Compound, Symmetry, System, Theory, Remark, Formation enthalpy [eV atom⁻¹], experimental value
cubic RhSn₂, #225, -, r2SCAN, -, -0.4, -
tetragonal Zr₃Ti₂Ag, #123, -, PBEsol, -, 0.0, -
Ti3Nb2Ru5, P2/m, -, r2SCAN, -, -0.6, -
tetragonal Ni₅AsTe₂, #139, "ultrathin sheet, 1 layer", rVV10, -, -0.1, -
tetragonal CeTeCl, #129, -, r2SCAN, -, -2.1, -
Zr3S2Se3Te, Cm, "sheet, 1 layer", r2SCAN, doubtful: it includes the strain energy of another functional's geometry, -1.5, -
monoclinic ZrTa₂WC₄, #12, -, HSE06, -, -0.6, -
FePd3Cu, Cmcm, -, r2SCAN+rVV10, -, -0.2, -
orthorhombic chromium pentafluoride, #57, -, optB88-vdW, doubtful: it includes the strain energy of another functional's geometry, -2.5, "formation enthalpy = -1244 kJ/mol (give or take 0.021, at 298 K, from gas-phase and heterogeneous equilibria)"
monoclinic CsRbNa₂Zn₂S₄, #5, -, r2SCAN, -, -1.2, -
orthorhombic NbMoS₂Se₂, #44, -, MS0, doubtful: it includes the strain energy of another functional's geometry, -0.8, -
tetragonal Ba₂TiSe₄, #139, -, r2SCAN, -, -1.9, -
tetragonal PtCd₄, #87, -, SOGGA, doubtful: it includes the strain energy of another functional's geometry, -0.1, -
monoclinic La₆NSe₃S₂, #12, -, r2SCAN, -, -2.2, -
HfTiPd4Al2, P-6m2, -, r2SCAN, -, -0.8, -
monoclinic Ga₂Al₃Sb₄P, #8, -, MACE-MPA-0 (machine-learned potential), -, -0.2, -